First-principles data

ordered CaMg0.5Cd0.5O2 [#65] by HSE06 → computed band gap 3.40 eV
Co3Pt6NiPd2 [#2] by PBEsol → volume 13.7 Å³ per atom
vacancy-ordered double perovskite Cs2PtCl6, P = 3 GPa by HSE06@PBE → computed smallest direct gap 3.048 eV; vs experimental value: Cs2PtCl6 (Fm-3m) at ambient pressure: optical gap = 2.16 eV (powder)
Ag2ZnSn [#65] by r2SCAN → density 8.851 g/cm³, mean distance to the nearest neighbour 2.905 Å, lattice constant a 5.810 Å, lattice constant b 8.605 Å, lattice constant c 3.000 Å, mean distance from the Sn site to its 12 nearest neighbours 2.983 Å